r²SCAN gives the (10-10) surface of Ti3Ir2Zn3 (P-62m) (18.1 Å film) a computed band gap of 0.00 eV.
HSE12s gives the (0001) surface of Ag3Zn3In (P63/m) (7.0 Å film) a computed band gap of 0.00 eV.
HSE predicts that a (110)-oriented film of Ti2CO (around 8 angstroms thick, outermost titanium swapped out for vanadium) has a computed band gap of 0.00 eV.
r²SCAN predicts that a (001)-oriented film of Mg-Sc-Zr compound Mg2Sc2Zr (about 11 Å thick, orientation given in the ordered crystal's axes, with silver in place of the outermost magnesium) has a computed band gap of 0.00 eV.
HSE predicts that the (10-10) surface plane of zirconium titanium nitride (Zr2TiN) (P6_3/mmc, hexagonal) (11.0 Å thick film) has a computed band gap of 0.00 eV.
HSE06+D3(BJ) predicts that an atomically thin sheet of Ga6Te4SeS (Cm, monoclinic) (thickness of 2 layers) has a computed band gap of 2.11 eV.
HSE03 predicts that zirconium titanium tungsten silicide (ZrTiWSi2) (Cmmm, orthorhombic) has a computed band gap of 0.00 eV.
PBEsol+D3(BJ) predicts that KLaS2 (potassium lanthanum sulfide) (R-3m, rhombohedral) has a computed band gap of 2.56 eV. When KLaS2 (R-3m) is measured, the band gap is 3.82 eV (doped, band edge in photoluminescence excitation).
HSE predicts that the (110) surface plane of Ca-Mg-La compound CaMg4La5 (P4/mmm, tetragonal) (8.3 Å thick film) has a computed band gap of 0.00 eV.
Hartree-Fock predicts that CaMgV4O10 (Amm2) has a computed band gap of 14.06 eV.
HISS predicts that the (11-20) surface plane of Zr-Pd-Ni-Al compound Zr2Pd3NiAl2 (P3m1, trigonal) (6.3 Å thick film) has a computed band gap of 0.00 eV.
r²SCAN predicts that calcium titanium lead oxide (Ca2TiPb3O10) (P-1, triclinic) has a computed band gap of 1.03 eV.
BLYP predicts that silver tin selenide (AgSn4Se5) (I4/m, tetragonal) has a computed band gap of 0.00 eV.
HSE predicts that the (010) surface of TlHClBr (Cm) (12.5 Å film) has a computed band gap of 4.36 eV.
HISS gives Sc5SiTe5 (C2/m, monoclinic) a computed band gap of 0.00 eV.
HSE03 predicts that Ta3NbZn4 (I4mm) has a computed band gap of 0.00 eV.
HSE gives rubidium sodium copper phosphide (RbNaCuP) (P2_1/m, monoclinic) a computed band gap of 1.59 eV.
r2SCAN+SOC predicts that the (10-10) surface plane of Lu-Ir-Sn compound LuIrSn (P-62m, hexagonal) (19.3 Å thick film) has a computed band gap of 0.00 eV.
HSE gives Tl2PdHgCl6 (C2/m) a computed band gap of 3.02 eV.
DFT-LDA predicts that the (100) surface plane of Cu2AlBS4 (I-4, tetragonal) (10.1 Å thick film) has a computed band gap of 0.89 eV.
HSE gives the (001) surface plane of V-Mo compound V2Mo5 (C2/m, monoclinic) (6.8 Å thick film) a computed band gap of 0.00 eV.
v2-sregTM gives the (010) surface of SrW2O6 (C2/m) (4.4 Å film) a computed band gap of 2.53 eV.
MS0 predicts that ordered Ba0.25Sr0.25Ca0.5Te2 (P422, tetragonal) has a computed band gap of 0.58 eV.
r2SCANh predicts that AgAlSe2 (silver aluminum selenide) (Fdd2, orthorhombic) has a computed band gap of 2.38 eV. Measurements on AgAlSe2 (I-42d) find a band gap of 2.55 eV.
EV93 predicts that YNiIn (P-62m) has a computed band gap of 0.00 eV.
GGA-PBEsol predicts that manganese platinum antimonide (MnPt3Sb8) (R-3, rhombohedral) (remark: not the ground state) has a computed band gap of 0.00 eV.
HSE03 predicts that tungsten aluminum oxide (WAlO4) (C2/m, monoclinic) has a computed band gap of 2.09 eV.
TASK gives SbAs3Se8 (Cm, monoclinic) a computed band gap of 1.03 eV.
GGA-PBEsol predicts that ordered In0.75Ga0.25Te0.75S0.25 (P1, triclinic) has a computed band gap of 0.00 eV.
HSE gives the (010) surface plane of Y-Ir compound Y3Ir (Pnma, orthorhombic) (9.2 Å thick film) a computed band gap of 0.00 eV. Experimentally, bulk Y3Ir (Pnma) has a band gap of 0 eV (metallic, no gap).
r2SCAN+SOC predicts that the (010) surface of Ti6VRh5 (Cmmm) (6.4 Å film) has a computed band gap of 0.00 eV.
HISS+SOC gives the (100) surface plane of Ag-Sn compound Ag2Sn (I4/mmm, tetragonal) (9.1 Å thick film) a computed band gap of 0.00 eV.